First-principles data

BEEF-vdW run on La2CdZnP2O2 [P-4m2] finished: elastic constant C33 = 87.30 GPa, elastic constant C44 = 23.01 GPa, Poisson's ratio (Hill average) = 0.281, longitudinal speed of sound in a polycrystal = 4.370 km/s, transverse speed of sound in a polycrystal = 2.412 km/s, elastic Debye temperature = 297.2 K
vdW-DF2 run on Hf4TiS5Se5 [P3m1], +2% biaxial strain in the (0001) plane, other dimensions held (remark: doubtful: the gap is so narrow that the bands may be crossed or inverted) finished: calculated smallest direct gap = 0.109 eV
DFT-PBEsol run on Ca6HfS8 [Fm-3m] finished: elastic constant C44 = 30.24 GPa, Poisson's ratio (Hill average) = 0.228, longitudinal speed of sound in a polycrystal = 5.690 km/s, transverse speed of sound in a polycrystal = 3.379 km/s, elastic Debye temperature = 389.9 K
GW (G0W0@r2SCAN) run on Bi3SbSe2Te4 [Pm], +2% isotropic strain within the (010) plane finished: calculated band gap = 0.71 eV
PBEsol+DMFT run on Mn2Pt3 [I4/mmm] (remark: not the ground state) finished: largest lasting moment of a d shell in the paramagnet = 3.956 μB, largest instantaneous moment of a d shell = 4.060 μB
PET-OMat-S (machine-learned potential) run on Hg2SSe [R3m], R3m configuration, 12% heteroatomic pairs finished: energy relative to the R3m order with 25% unlike pairs = 0.089 meV/atom
r2SCAN+rVV10 run on SnSe [Imm2] finished: volume = 26.8 Å³/atom; vs experiment: SnSe (Fm-3m): volume 27.27 Å³/atom (diffraction)
WC run on CdCr2GeO6 [R3] finished: largest spin moment on one atom = 2.608 μB
rVV10 run on CrGeO3 [Pmma], spins antiparallel between neighbouring (100) planes finished: net magnetic moment = 0.00 μB/atom
HSE06+D3 run on C34H54S2 [P-1] finished: mean electron effective mass = 4.02 m_e
PBEsol0 run on C8H10N14O4 [P-1], +2% isotropic strain within the (001) plane finished: calculated smallest direct gap = 4.157 eV
PET-OMat-S (machine-learned potential) run on Sr3Ag2Zn2P4 [P-3m1] finished: elastic constant C44 = 30.80 GPa, Poisson's ratio (Hill average) = 0.247, longitudinal speed of sound in a polycrystal = 4.632 km/s, transverse speed of sound in a polycrystal = 2.684 km/s, elastic Debye temperature = 313.1 K